Simulation summary

NiBi2PbO6 in No. 146 / MACE-MPA-0 (machine-learned potential) / shear modulus (Hill average) 38.77 GPa / Young's modulus (Hill average) 102.5 GPa / elastic constant C11 180.8 GPa / elastic constant C12 114.9 GPa / elastic constant C13 56.76 GPa / elastic constant C33 105.5 GPa
Sb2RuAlO6 in No. 12, at 3 GPa / GGA-PBEsol / longest distance from Al to its first shell of neighbours 1.950 Å / change in volume -2.007 %
anatase titania in No. 141, -1.5% [001] uniaxial strain / GGA-PBE / lattice constant a 3.820 Å / lattice constant c 9.566 Å / density 3.801 g/cm³ / mean distance to the nearest neighbour 1.951 Å / shortest distance from Ti to its first shell of neighbours 1.951 Å / longest distance from Ti to its first shell of neighbours 1.993 Å [experiment: unstrained TiO2 (anatase, I41/amd): a = 3.784, c = 9.515 Å, density 3.9 g/cm³ (theoretical density)]
terbium monoarsenide in No. 225 / GGA-PBEsol / density of states at the Fermi level 2.513 states/eV per atom / mean Fermi velocity 0.500 10⁵ m/s / spin polarisation near the Fermi level -94.96 % / largest spin moment on one atom 5.802 μB [experiment: ordered moment 7.7 μB (powder, for Tb, neutron diffraction)]
wurtzite indium(III) antimonide, (0001) biaxial strain, ε = +2% / r²SCAN / energy relative to the unstrained cell 7.938 meV/atom / mean in-plane stress, positive in tension 1.732 GPa
Hf2ZrGe2O10 in No. 160 / vdW-DF (remark: doubtful: it includes the strain energy of another functional's geometry) / energy of formation -2.47 eV per atom
Ti3SiO8 in No. 12, with the lattice vectors of Sn3SiO8 / optB88-vdW / hole mass (harmonic mean over directions) 2.192 m_e
Sn2SiGe3 in No. 8, +1.5% [010] uniaxial strain / r²SCAN / density of states within about 0.4 eV of the Fermi level 0.079 states/eV per atom / energy relative to the unstrained cell 1.767 meV/atom / uniaxial stress, positive in tension 1.550 GPa
Ca4HfO6 in No. 167 / PBE0@PBE / calculated smallest direct gap 6.402 eV
Sr2MnS4 in No. 139, (001) biaxial strain, ε = +2.4% / PET-OMat-S (machine-learned potential) / energy relative to the unstrained cell 6.871 meV/atom / mean in-plane stress, positive in tension 1.941 GPa
BST 50/50 in No. 44, (010) biaxial strain, ε = +2.4% / GGA-PBE / hole mass (harmonic mean over directions) 1.366 m_e / energy relative to the unstrained cell 5.519 meV/atom / mean in-plane stress, positive in tension 2.801 GPa
tetragonal PbTiO3 in P4mm, +2% biaxial strain in the (001) plane, other dimensions held / GW (G₀W₀@LDA) / calculated band gap 3.60 eV